EuZrS2F2 (space group P4mm) was studied in SevenNet-0 (machine-learned potential), where its formation energy per atom equals -2.54 eV per atom. Within SevenNet-l3i5+D3(BJ) (machine-learned potential), zinc metasilicate (ZnSiO3) (space group R3m) is found to have a C44 of 16.52 GPa and a polycrystalline Poisson's ratio ν (Hill average) of 0.352. Sc6HgAlC2 (space group P4/mmm) (-2.25% biaxial strain in the (001) plane, other dimensions held) was studied in DFT (LDA), where its density of states within about 0.2 eV of the Fermi energy equals 0.705 states/eV per atom. Hf3SnO8 (space group Pmm2) was studied in DFT-PBE, where its a-axis lattice constant equals 3.572 Å, its b equals 7.239 Å, its lattice parameter c equals 5.313 Å, its density ρ equals 9.455 g/cm3, its average nearest-neighbor distance equals 2.048 Å and its minimum distance from Hf to its nearest neighbors equals 2.043 Å. tetragonal barium peroxide (space group I4/mmm) was studied in MACE-MPA-0+D3(BJ) (machine-learned potential), where its lowest optical phonon frequency at Γ (imaginary shown as negative) equals 170.5 cm-1. Within r2SCAN+rVV10, Hf2Zr2N3 (space group R3m) (+0.8% biaxial strain in the (0001) plane) is found to have a density of states within about 0.2 eV of the Fermi energy of 0.629 states/eV per atom. L10 iron palladium (space group P4/mmm) was studied in DFT (LDA), where its density of states within about 0.2 eV of the Fermi energy equals 0.722 states/eV per atom, its mean magnitude of the group velocity on the Fermi surface equals 4.476 10⁵ m/s, its near-EF spin polarization equals -63.21 % and its maximum local spin moment equals 2.916 Bohr magnetons. When it is measured, the ordered moment is 3.01 μB (for Fe, extrapolated from room temperature to 0 K, by neutron diffraction). Within DFT (r2SCAN), ZnCdSb2O7 (space group Imma) is found to have a directional harmonic mean hole mass ⟨1/mh*⟩⁻¹ of 3.035 m_0.